- AuCd-type MoPt, +2.25% isotropic strain within the (010) plane: DFT-PBEsol unit-cell edge length a 4.554 Å, cell parameter along the b axis 2.689 Å, cell parameter along the c axis 5.023 Å, theoretical density 15.71 g/cm^3, average nearest-neighbour interatomic distance 2.689 Å, smallest first-neighbour distance of platinum 2.689 Å [observed: MoPt (Pmma): a = 4.475, b = 2.729, c = 4.914 Å (on the paper's own axes); unstrained MoPt (phase not stated): density 15.7 g/cm³ (approximate)]
- LaB6 in Pm-3m, +1% uniaxial strain along [001]: DFT-PBEsol electron-phonon resistivity at 300 K 7 uOhm cm [observed: unstrained LaB6 (Pm-3m): resistivity 15 μΩ cm (300 K)]
- nickeline (NiAs) in P63/mmc, +2% biaxial strain in the (11-20) plane, other dimensions held: DFT-PBE density of states N(E) averaged over approximately EF ± 0.2 eV 0.609 states/eV per atom, mean magnitude of the group velocity on the Fermi surface 5.551 10⁵ m/s, strain energy 10.22 meV atom⁻¹, average of the two in-plane principal stresses (tension taken as positive) 5.306 GPa
- CaYGeH in P-6m2: DFT-PBEsol theoretical density 3.895 g/cm^3, average nearest-neighbour interatomic distance 2.478 Å, unit-cell edge length a 4.740 Å, cell parameter along the c axis 4.440 Å, average distance from the Y site to its first coordination shell 2.220 Å